Computed values

PET-OMat-S (machine-learned potential) run on Sn2GePb7 (Imm2) (remark: without LO-TO splitting) finished: top optical phonon = 174 cm-1
LDA run on Cu2HfVO4 (P4/mmm) finished: density of states within about 0.2 eV of the Fermi level = 0.363 states/eV per atom, spin polarisation near the Fermi level = 44.65 %, largest spin moment on one atom = 2.005 μB
PBE+D3(BJ) run on ScIn2P2As (P-6m2), under 1.5 GPa finished: volume = 25.8 Å³/atom
r²SCAN run on luzonite Ga3AlAs4 (P-43m), -1.2% biaxial strain in the (001) plane finished: density = 4.920 g/cm³, mean distance to the nearest neighbour = 2.447 Å, shortest distance from Ga to its first shell of neighbours = 2.450 Å, longest distance from Ga to its first shell of neighbours = 2.451 Å, strain normal to the (001) plane = 1.074 %
SevenNet-l3i5 (machine-learned potential) run on LiScFe2O4 (lithium scandium iron oxide) (P4/mmm), under 8 GPa finished: volume = 10.6 Å³/atom
optB88-vdW run on BAl3Sb4 (Pmm2), at 4.5 GPa finished: density of states within about 0.2 eV of the Fermi level = 0.354 states/eV per atom
revPBE+D3(BJ) run on lonsdaleite (C) (P63/mmc), +0.8% biaxial strain in the (0001) plane finished: volume = 5.7 Å³/atom; vs measured: unstrained C (P63/mmc): volume 5.56 Å³/atom (diffraction)
LDA run on YTaO4 (yttrium tantalum oxide) (C2/m) (remark: doubtful: it includes the strain energy of another functional's geometry) finished: energy of formation = -3.52 eV/atom; vs measured: YTaO4 (M' monoclinic, P2/c): formation enthalpy -2067 kJ/mol (powder, 298 K, oxide melt solution calorimetry with literature oxide enthalpies)